Compound  Space group  System  Method  Remark  Result  experiment
diamond cubic tin  -  -  vdW-DF-cx  -  TO phonon at Γ 180 cm⁻¹; LO phonon at Γ 180 cm⁻¹  zone-centre TO phonon = 197 cm⁻¹ (α, 300 K), zone-centre LO phonon = 6 THz, or 200 cm⁻¹ (α, 90 K, inelastic neutron scattering)
chalcopyrite cadmium germanium phosphide  -  r2SCAN-optimized structure  r2SCAN0  -  theoretical band gap 2.52 eV  band gap = 1.72 eV (chalcopyrite)
cubic Laves phase lanthanum dialuminide  -  -  BLYP  -  bulk modulus 58 GPa  bulk modulus = 69 GPa
orthorhombic lead hafnate  Pbam, no. 55  -  DFT (LDA)  of the electrons alone, at long wavelengths  refractive index 2.49; birefringence 0.0478  -
CsBiGeS<sub>4</sub>  P2<sub>1</sub>/c, no. 14  -  r2SCAN+rVV10, corrected for spin-orbit coupling  -  theoretical least direct gap 1.89 eV  -
portlandite calcium hydroxide  -  -  HSE06+D3  -  theoretical least direct gap 6.18 eV  -
weissbergite (TlSbS2)  P-1  -  DFT (LDA)  -  static dielectric constant 46.3  static permittivity = 11.891 (300 K)
KI (potassium iodide)  Fm-3m, no. 225  -  BLYP  without LO-TO splitting  highest zone-center phonon frequency 78 cm-1  KI (Fm-3m): highest zone-centre phonon = 101 cm⁻¹ (film, far-infrared transmission)
CsCl-type cesium bromide  Pm-3m, no. 221  -  DFT (LDA)  -  longitudinal speed of sound 2.74 km/s; transverse speed of sound 1.57 km/s; Debye temperature 158 K  longitudinal speed of sound = 2.478 km/s (CsCl type, single crystal, 298 K, Hill average of single-crystal constants, ultrasonic pulse), transverse speed of sound = 1.413 km/s (CsCl type, single crystal, 286 K, Hill average of single-crystal constants, ultrasonic pulse), Debye temperature = 145 K (single crystal)
Na2MoO4  Fd-3m  -  DFT-r2SCAN  -  formation energy -2.26 eV/atom  formation enthalpy = -1465 kJ/mol (298 K)
Na<sub>2</sub>CdGe<sub>2</sub>S<sub>6</sub>  Cc, no. 9  -  r2SCAN+D4  -  volume 23.9 Å³/atom  volume = 23.93 Å³/atom (293 K, diffraction)
B32 LiIn  -  -  B3LYP  -  volume 20.7 Å³/atom  volume = 19.53 Å³/atom (diffraction)
rock salt cobalt(II) oxide  -  -  r2SCAN+D3  D3 may have made this false; with HSE06's ε∞  highest phonon at Γ with LO-TO splitting 572 cm⁻¹; LO phonon at Γ 572 cm⁻¹  zone-centre LO phonon = 520 cm⁻¹ (rock-salt, neutron scattering)
NdAlGe  I4<sub>1</sub>md, no. 109  -  PBE+D3  -  longitudinal speed of sound 5.10 km/s; transverse speed of sound 3.07 km/s; Debye temperature 361 K  -
CsCl-type TmCd  Pm-3m  -  HSEsol  -  formation energy -0.37 eV/atom  -
Tl<sub>2</sub>CdSnSe<sub>4</sub>  I-42m, no. 121  -  BEEF-vdW  -  formation energy -0.49 eV/atom  -
EuMg<sub>2</sub>Sb<sub>2</sub>  P-3m1, no. 164  -  DFT-PBE  -  spin moment of Eu 6.87 μB  -
CeSn3  Pm-3m  -  BLYP  -  spin moment of Ce 0.91 μB  -
K<sub>2</sub>Mg(CO<sub>3</sub>)<sub>2</sub> (potassium magnesium carbonate)  R-3m, no. 166  -  DFT (LDA)  -  isotropic shear modulus 27.5 GPa; isotropic Young's modulus 73.4 GPa; isotropic Poisson's ratio 0.335; elastic constant C11 201 GPa; elastic constant C12 64.2 GPa; elastic constant C13 39.8 GPa  -
Mo2S3  P21/m  -  HSEsol  -  spin moment of Mo 0.15 μB  -
B2 TiCo  Pm-3m  -  B3LYP  -  isotropic shear modulus 94.3 GPa; isotropic Young's modulus 232 GPa; isotropic Poisson's ratio 0.232; elastic constant C11 264 GPa; elastic constant C12 84.4 GPa; elastic constant C13 84.4 GPa  shear modulus = 54 GPa, Young's modulus = 143 GPa, C11 = 203 GPa (rectangular parallelepiped resonance), C12 = 129 GPa (rectangular parallelepiped resonance)
rock salt europium telluride  Fm-3m, no. 225  -  revPBE  without LO-TO splitting  highest zone-center phonon frequency 101 cm-1  EuTe (Fm-3m): highest zone-centre phonon = 109.5 cm⁻¹ (film, 5 K, far-infrared transmission)
TmPO4  I41/amd  -  revPBE  -  elastic constant C33 351 GPa; elastic constant C44 72.6 GPa; elastic constant C66 22.3 GPa  C44 = 67 GPa (zircon, earlier measurement), C66 = 16 GPa (zircon, earlier measurement)
1T-germanium diiodide  -  -  rVV10  -  lattice constant a 4.302 Å; lattice constant c 6.865 Å  a = 4.249 Å (CdI2 type)